DFT results

- MgO3Zn2 (P3m1), +1% uniaxial strain along [0001]: DFT (r2SCAN) theoretical direct gap Eg,dir 1.753 eV [measured: MgO3Zn2 (alloy, P63mc): band gap 3.99 eV (film, optical transmission)]
- c-boron phosphide, +1.5% uniaxial strain along [111], other dimensions held: PBE+D3(BJ) theoretical direct gap Eg,dir 3.191 eV [measured: BP (F-43m): smallest direct gap 4.25 eV (film, photo- and electroreflectance)]